Computed values

With PBE, we obtain for cesium hexafluorobismuthate (CsBiF6) (R-3) (-1% biaxial strain in the (0001) plane) a calculated E_gap of 2.9 eV.
With PET-OMat-S (machine-learned potential), we obtain for yttrium palladium borocarbide (YPd2B2C) (I4/mmm) a cell volume per atom of 13 Å³ per atom.
Calculations on K2NiF5 (C2/m) with PBE+U yield an a-axis length of 13.08 Å, a length of lattice vector b of 5.764 Å, a lattice constant c of 7.322 Å and a β (conventional cell) of 117.5 deg.
With MACE-MPA-0 (machine-learned potential), we obtain for LiZn (P42/mmc) a cell volume per atom of 15 Å³ per atom. When LiZn (Fd-3m) is measured, the volume is 15.14 Å³/atom (diffraction).
Calculations on AuGaGeSe4 (I-4) with mBJ yield a conduction-band effective mass of 0.17 m0.
Calculations on scandium phosphate (ScPO4) (I-4) (+2.4% biaxial strain in the (001) plane) with PBE (remark: doubtful) yield a conduction-band effective mass of 1.05 m0.
Calculations on Mg6SnZnSe8 (C2/m) with MACE-MPA-0 (machine-learned potential) yield a formation energy from the elements of -1.0 eV/atom.
Calculations on Ru2CoNi (R-3m) (-2.4% biaxial strain in the (11-20) plane) with MACE-MPA-0 (machine-learned potential) yield a cell volume per atom of 12 Å³ per atom.
With WC, we obtain for Ga5P2Bi3 (Imm2) (-4.5% biaxial strain in the (100) plane) (remark: doubtful) a DOS near E_F (about ±0.2 eV) of 0.093 states/eV per atom.
With PBEsol, we obtain for wurtzite lithium fluoride (P6_3mc) (-2% biaxial strain in the (11-20) plane) a static dielectric constant ε_0 of 4. In the lab, unstrained LiF (Fm-3m) shows a static permittivity of 8.9.
Calculations on zinc-blende GaSb (F-43m) with r2SCAN yield a cell volume per atom of 29 Å³ per atom.
With revPBE+D3(BJ), we obtain for a sheet of BSb a mean 2D Young's modulus of 90.51 N/m.
Calculations on Cs2RbBiF6 (Fm-3m) with r2SCAN yield a cell volume per atom of 24 Å³ per atom. Measurements on Cs2RbBiF6 (Fm-3m) find a volume of 22.96 Å³/atom (diffraction).
Calculations on zirconium ditelluride (ZrTe2) (P-3m1) with LDA yield a minimum optical phonon frequency ω_min at the Γ point (imaginary modes negative) of 103.9 1/cm.
Calculations on SrAl2TiO6 (I-42m) with AM05 yield a conduction-band effective mass of 1.33 m0.
With PBE, we obtain for HfNbO4 (P2_1/c) a formation energy from the elements of -3.0 eV/atom.
With SevenNet-0 (machine-learned potential), we obtain for LaScAl2O6 (P-3m1) a Voigt–Reuss–Hill shear modulus of 63.53 GPa, an E_Hill of 168.1 GPa, a c11 of 196.8 GPa, a c12 of 110.5 GPa, a c13 of 145.3 GPa and a c33 of 273.3 GPa.
Calculations on Pb3Hg2Se5 (C2/m) with vdW-DF-cx yield a calculated lowest direct band-gap energy E_dir of 0.589 eV.
With PET-MAD-S 1.6 (machine-learned potential), we obtain for Si2CGe (Pm) (-2.25% biaxial strain in the (001) plane) a cell volume per atom of 14 Å³ per atom.
Calculations on V4GeS8 (F-43m) with RPBE (remark: doubtful: it includes the strain energy of another functional's geometry) yield a formation energy from the elements of -0.8 eV/atom.
With PBEsol, we obtain for monoclinic rubidium molybdate (+2.25% uniaxial strain along [100], other dimensions held) (remark: doubtful) a conduction-band effective mass of 1.86 m0.
Calculations on trigonal Se (P3221) with r2SCAN yield a bulk modulus B_0 of 14 GPa. In the lab, Se (P3221) shows a bulk modulus of 7.9 GPa (298 K, isothermal, crystalline).
Calculations on Pd3Ag3Sn2 (R-3m) with PET-OMat-S (machine-learned potential) yield a c11 of 160.2 GPa, a c12 of 98.74 GPa, a c13 of 58.70 GPa, a c33 of 117.1 GPa and a c44 of 15.07 GPa.
Calculations on Sr2TiSnO6 (Pmm2) with LDA yield a calculated lowest direct band-gap energy E_dir of 2.805 eV.
Calculations on InTaS2Se2 (Pm) with r²SCAN+rVV10 (remark: doubtful: it includes the strain energy of another functional's geometry) yield a formation energy from the elements of -0.8 eV/atom.
With rVV10, we obtain for CoNi2Si6 (P-3m1) a DOS near E_F (about ±0.2 eV) of 0.215 states/eV per atom.
With PET-MAD-S 1.6 (machine-learned potential), we obtain for Mo4IrPt3 (Pmm2) (-0.75% biaxial strain in the (001) plane) a cell volume per atom of 15 Å³ per atom.
Calculations on NaLiGe2Ta2O10 (C2) with PBEsol yield an a-axis length of 6.619 Å, a length of lattice vector b of 8.977 Å, a lattice constant c of 7.383 Å, a crystal density of 5.800 g/cm3, an avg. NN distance r_NN of 1.854 Å and a β (conventional cell) of 114.5 deg.
With PBE, we obtain for Ta7Mn6Si8 (P2/m) a cell volume per atom of 14 Å³ per atom.
With PBEsol, we obtain for NbW2CN2 (P-6m2) (-2.4% biaxial strain in the (0001) plane) a (0001) out-of-plane strain of 1.190 %.
With rSCAN, we obtain for PtAgCu2 (R-3m) (remark: doubtful: it includes the strain energy of another functional's geometry) a formation energy from the elements of 0.0 eV/atom.
With rev-vdW-DF2, we obtain for NbMoS3Se (P3m1) a DOS near E_F (about ±0.2 eV) of 0.469 states/eV per atom.